Computed values

Q: What does r2SCAN meta-GGA give for LuMnAl [#129]?
A: The volumetric mass density is 7.01 g/cm^3, the cohesive energy (E_coh) is 4.00 eV/atom and the density of states at the Fermi level is 0.448 per eV per atom.

Q: What does r2SCAN meta-GGA give for ZnBe4O5 [I-4]?
A: The compression modulus is 206 GPa.

Task: estimate the r2SCAN meta-GGA result for KCuAsO4 [#9].
Answer: atomic volume 14.6 Å³/atom

Task: estimate the r²SCAN+rVV10 result for Ni2TlGe2 [I4/mmm].
Answer: volumetric mass density 8.38 g/cm^3, energy relative to competing phases 292 meV/atom, cohesive energy (E_coh) 3.99 eV/atom and density of states at the Fermi level 0.48 per eV per atom

Task: estimate the DFT (PBE) result for Ni2O(PO4) [#141].
Answer: formation enthalpy -1.37 eV/atom

Task: estimate the r²SCAN+rVV10 result for Au2ReCl6 [P21/m].
Answer: volumetric mass density 5.62 g/cm^3, energy relative to competing phases 70 meV/atom, cohesive energy (E_coh) 3.18 eV/atom and density of states at the Fermi level 0.22 per eV per atom

Task: estimate the a Pourbaix diagram (r²SCAN, with tabulated energies of ions and oxides) result for Cd3Sc2Si3O12 [#230].
Answer: log10(aqueous solubility in mol/kg) at pH 13, 1 V -4.3

Q: What does r2SCAN meta-GGA give for CrFeP [Pnma]?
A: The shear elastic modulus is 145 GPa and the Young's modulus (Y) is 344 GPa.

Q: What does r2SCAN meta-GGA give for Cr4CoGaSi2 [#140]?
A: The max. atomic moment is 2.59 μB, the μ_0M is 0.00 T, the unsigned degree of spin polarisation at E_F is 0.0 % and the E(lowest non-FM order) − E(FM) is -184 meV per magnetic atom.

Q: What does r2SCAN meta-GGA give for YO(OH) [#31]?
A: The atomic volume is 10.8 Å³/atom.

Q: What does r²SCAN+U fit to orders give for CoFeF6 [P21/c] (transition: Curie)?
A: The θ_CW (fit to energies of magnetic configurations) is -607 K and the width of the magnon spectrum from mapping the energies of magnetic orders onto a spin model is 79 meV.

Task: estimate the r2SCAN meta-GGA result for Ta4FeP [#97].
Answer: atomic volume 15.6 Å³/atom

Task: estimate the r2SCAN meta-GGA result for NaMnO4 [#74].
Answer: net spin moment 0.00 Bohr magnetons per atom

Task: estimate the r²SCAN+U result for BaSrBiFeO6 [#216].
Answer: formation enthalpy -2.16 eV/atom

Task: estimate the r2SCAN meta-GGA result for Dy2SiTe [#227].
Answer: volumetric mass density 7.30 g/cm^3 and density of states at the Fermi level 0.119 per eV per atom

Task: estimate the r²SCAN+rVV10 result for moncheite (PtTe2).
Answer: net spin moment 0.00 Bohr magnetons per atom

Q: What does r2SCAN meta-GGA give for Ca2Pt2Bi [C2/c]?
A: The volumetric mass density is 9.74 g/cm^3, the energy relative to competing phases is 58 meV/atom, the cohesive energy (E_coh) is 4.49 eV/atom and the density of states at the Fermi level is 0.40 per eV per atom.

Q: What does r²SCAN+rVV10 give for AlPS4 [P-42c]?
A: The volumetric mass density is 2.14 g/cm^3, the energy relative to competing phases is -16 meV/atom and the cohesive energy (E_coh) is 3.95 eV/atom.

Q: What does r2SCAN meta-GGA give for Na3Os2O7 [#139]?
A: The shear elastic modulus is 61 GPa and the Young's modulus (Y) is 159 GPa.

Task: estimate the r2SCAN meta-GGA result for GePN3 [#4].
Answer: formation enthalpy -0.28 eV/atom

Q: What does r2SCAN meta-GGA give for KCl3 [#10]?
A: The calculated bandgap energy is 2.31 eV.

Q: What does r2SCAN meta-GGA give for UCuP2 [#139]?
A: The calculated bandgap energy is 0.00 eV.

Task: estimate the r2SCAN meta-GGA result for Fe4RuRh3 [#65].
Answer: volumetric mass density 9.78 g/cm^3, energy relative to competing phases 16 meV/atom, cohesive energy (E_coh) 5.34 eV/atom and density of states at the Fermi level 0.39 per eV per atom

Task: estimate the r²SCAN+rVV10 result for Mg2NiH4 [#198].
Answer: atomic volume 9.5 Å³/atom
In the lab, Mg2NiH4 (C2/m) shows a volume of 9.81 Å³/atom (diffraction).